{"formula": "Sr2IrNbO6 (31-2)", "sg": "C2/m, no. 12", "xc": "r2SCAN", "γ_surf [J/m²]": 1.59}
{"formula": "Co5Al4Ge", "sg": "P4/mmm, no. 123", "xc": "r2SCAN", "crystal density [g cm⁻³]": 6.86, "energy above the lowest-energy combination of other phases [meV atom⁻¹]": 37, "cohesive energy (E_coh) [eV per atom]": 4.60, "DOS(E_F) [per eV per atom]": 0.26}
{"formula": "maleevite (BaSi2B2O8)", "xc": "r2SCAN", "average volume per atom [Å³ per atom]": 11.7, "experimental value": "volume 11.57 Å³/atom (diffraction)"}
{"formula": "Fe5Si2B", "sg": "I4/mcm", "xc": "PBEsol+DMFT at 600 K with a fixed double counting", "proportion of states on the magnetic ions at the poorer edge of the DMFT band gap, defined as 0 if the gap is absent or set by a broad band [%]": 0.00, "mean long-time local moment on iron in dynamical mean-field theory [μ_B]": 0.86}
{"formula": "Gd3Ni7B2 (10-10)", "sg": "P63/mmc, no. 194", "xc": "r2SCAN", "E_vac − E_F [eV]": 3.31}
{"formula": "TaMnGe", "sg": "P-62m, no. 189", "xc": "r2SCAN", "energy liberated on incorporation of N2 [eV per molecule]": 4.03, "N2 mass uptake (step 1) [%]": 4.5}
{"formula": "Ga2GeS", "sg": "I-42d, no. 122", "xc": "r2SCAN", "electronic dielectric permittivity ε_el (r2SCAN meta-GGA)": 11.11}
{"formula": "Sc2GaAs", "sg": "Cmcm, no. 63", "xc": "r2SCAN with spin-orbit coupling", "r2SCAN+SOC band gap [eV]": 0.00}
{"formula": "Ti8O13", "sg": "R-3", "xc": "r2SCAN", "shear modulus [GPa]": 83, "Young's modulus E [GPa]": 215}
{"formula": "ceria (CeO2)", "sg": "Fm-3m", "xc": "HSE06", "heat of formation [eV per atom]": -3.47, "experimental value": "formation enthalpy -1088.7 kJ/mol, or -3.7612 eV/atom (cerianite, 298.15 K)"}
{"formula": "MnIrO4", "sg": "Cmmm, no. 65", "xc": "r2SCAN", "heat of formation [eV per atom]": -1.44}
{"formula": "Mg3Se2S", "sg": "P-3m1, no. 164", "xc": "r2SCAN", "incompressibility [GPa]": 70}
{"formula": "B1 LiCl", "xc": "r2SCAN+rVV10", "heat of formation [eV per atom]": -2.12, "experimental value": "formation enthalpy -407.9 kJ/mol (298 K, thermochemical table)"}
{"formula": "NiRu3Ga4", "sg": "Pmmm, no. 47", "xc": "r2SCAN", "net magnetization [Bohr magnetons per atom]": 0.00}
{"formula": "Sc2Al (11-24)", "sg": "P63/mmc, no. 194", "xc": "r2SCAN", "E_vac − E_F [eV]": 3.69}
{"formula": "K3BrCl2", "sg": "P-3m1, no. 164", "xc": "r2SCAN", "crystal density [g cm⁻³]": 2.27, "energy above the lowest-energy combination of other phases [meV atom⁻¹]": 3, "cohesive energy (E_coh) [eV per atom]": 3.23}
{"formula": "Pr2Fe3CoGe4", "sg": "P-4m2, no. 115", "xc": "r2SCAN", "crystal density [g cm⁻³]": 7.50, "energy above the lowest-energy combination of other phases [meV atom⁻¹]": 51, "DOS(E_F) [per eV per atom]": 0.44}
{"formula": "CaAs3", "sg": "P-1, no. 2", "xc": "r2SCAN+rVV10", "calculated band gap [eV]": 0.00, "experimental value": "band gap 0.17 eV (roughly, at an unstated temperature, by magneto-infrared spectroscopy, on a single crystal)"}
{"formula": "Li2Sc(HPO4)(PO4)", "sg": "P21, no. 4", "case": "(101) surface", "xc": "r2SCAN", "VBM depth below vacuum [eV]": 7.28}
{"formula": "β-ZnP2 (210)", "xc": "r2SCAN", "γ_surf [J/m²]": 0.70}
{"formula": "FeCo2Al8", "sg": "Immm, no. 71", "xc": "PBEsol+DMFT at 600 K with a fixed double counting, paramagnetic", "DMFT bandgap E_g in the PM phase [eV]": 0.0, "DMFT quasiparticle mass enhancement m*/m_b": 1.71, "γ per formula unit (DMFT) [mJ/(mol K²)]": 17.2, "maximum DMFT instantaneous local moment √⟨m_z²⟩ [μ_B]": 1.75, "maximum persistent local moment μ_loc (one Cartesian component, paramagnetic DMFT) [μ_B]": 0.68}
{"formula": "Hf2ZnC", "sg": "P63/mmc, no. 194", "xc": "r2SCAN", "average volume per atom [Å³ per atom]": 16.3}
{"formula": "CrWO4", "sg": "Cmmm, no. 65", "xc": "r2SCAN", "average volume per atom [Å³ per atom]": 10.5}
{"formula": "Bi2NiO6", "sg": "P42/mnm, no. 136", "xc": "r2SCANh", "remark": "the magnetic order is undecided", "maximum local magnetic moment [μ_B]": 1.68, "saturation magnetization [T]": 0.00}